Computed values

1. vanadium chromium cobalt silicide VCrCo2Si2 [P21/m], (10-1)-oriented surface: DFT-r2SCAN surface energy σ 2.4 J/m²
2. magnesium beryllium telluride MgBeTe2 [P3m1]: r2SCAN+rVV10 theoretical density 4.72 g/cc, energy above the convex hull of competing phases 156 meV/atom, cohesive energy 3.27 eV per atom
3. Y2GeTe4 [C2]: r2SCAN+rVV10 net magnetic moment μ 0.0 Bohr magnetons per atom
4. copper iron scandium oxide Cu5FeSc6O13 [P-6m2], element: Fe: PBEsol+U+V (U and V by linear response) band gap calculated with PBEsol+U+V 1.44 eV
5. molybdenum manganese carbide MoMn2C [Cmcm]: DFT-r2SCAN average volume per atom 11 Å^3/atom
6. gold phosphide Au2P7 [C2/m], spin polarisation off: r2SCAN+rVV10 theoretical density 5.72 g/cc, cohesive energy 3.68 eV per atom, electronic DOS g(EF) 0.008 per eV per atom
7. zinc indium selenide Zn2In2Se5 [P3m1]: r2SCAN+rVV10 theoretical density 5.61 g/cc, cohesive energy 3.16 eV per atom
8. lanthanum gadolinium oxide La13Gd3O23 [P3m1]: DFT-r2SCAN shear modulus μ 35 GPa, Young's modulus (Y) 97 GPa
9. LaCu3AlTc3O12 [P21/m]: r2SCAN+U magnetisation μ₀M with spins free to rotate 0.10 T, net magnetic moment per magnetic atom with unconstrained spin directions 0.30 μ_B
10. CdPbAs8 [P-1]: r2SCAN+rVV10 average volume per atom 26 Å^3/atom
11. intermetallic LaCo2Al [Pmmn]: DFT-r2SCAN net magnetic moment μ 0.8 Bohr magnetons per atom
12. NiSb2Te5 [R-3]: r2SCAN+rVV10 average volume per atom 31 Å^3/atom
13. TaGa2Ge2 [Pmma]: DFT-r2SCAN average volume per atom 18 Å^3/atom
14. copper dioxide (CuO2) [Pbca]: r2SCAN+U maximum on-site magnetic moment 0.63 μ_B, saturation magnetization 0.00 T, energy gain of the FM state over the most stable alternative spin configuration -38 meV per magnetic atom
15. Ti4Mn4Al [R-3]: DFT-r2SCAN shear modulus μ 51 GPa, Young's modulus (Y) 118 GPa
16. intermetallic HfTiFe3Ga(11-20) surface [R3m]: DFT-r2SCAN surface energy σ 2.3 J/m²
17. Ag3InGeO5 [P-1]: DFT-r2SCAN formation energy from the elements -1.0 eV per atom
18. ScRhCu2 [P1], no spin: DFT-r2SCAN formation energy from the elements -0.4 eV per atom
19. Mg4Ga6Te13 [I-43m]: r2SCANh net magnetic moment μ 0.0 Bohr magnetons per atom
20. D019 Fe3Ge: DFT-r2SCAN average volume per atom 12 Å^3/atom; vs measured: volume 12.21 Å³/atom (diffraction)
21. BiAuO2 [C2/m]: DFT-r2SCAN theoretical density 10.58 g/cc, energy above the convex hull of competing phases 98 meV/atom, cohesive energy 3.62 eV per atom
22. LaHf3As4 [Pbam]: r2SCAN+rVV10 theoretical density 9.32 g/cc, energy above the convex hull of competing phases 54 meV/atom, cohesive energy 5.85 eV per atom, electronic DOS g(EF) 0.34 per eV per atom
23. SiSe2 [I-42d]: DFT-HSE06 average volume per atom 53 Å^3/atom; vs measured: SiSe2 (Ibam): volume 28.28 Å³/atom (diffraction)
24. neodymium aluminum molybdenum oxide Nd2AlMoO6 [P21/c]: DFT-HSE06 (remark: 4f levels left out) calculated Eg (direct) 3.19 eV
25. Cd4TeSe3 [Pmm2]: r2SCAN+rVV10 K0 51 GPa
26. BiNbO4 [C2/c]: DFT-r2SCAN formation energy from the elements -2.3 eV per atom
27. GaSb3O6 [P-1]: r2SCAN+rVV10 average volume per atom 16 Å^3/atom
28. yttrium nickel oxide Y2Ni2O5 [P21]: r2SCAN+U formation energy from the elements -2.5 eV per atom
29. intermetallic VRhBi [F-43m]: r2SCAN+rVV10 K0 129 GPa
30. copper zinc telluride Cu3ZnTe4 [Cm]: r2SCAN+rVV10 theoretical density 6.41 g/cc, energy above the convex hull of competing phases 12 meV/atom, cohesive energy 3.19 eV per atom, electronic DOS g(EF) 0.26 per eV per atom
31. Bi2GeTe4 [R-3m]: r2SCAN+rVV10 net magnetic moment μ 0.0 Bohr magnetons per atom
32. cobalt monocarbide (CoC) [Fm-3m]: r2SCAN+rVV10 formation energy from the elements 0.8 eV per atom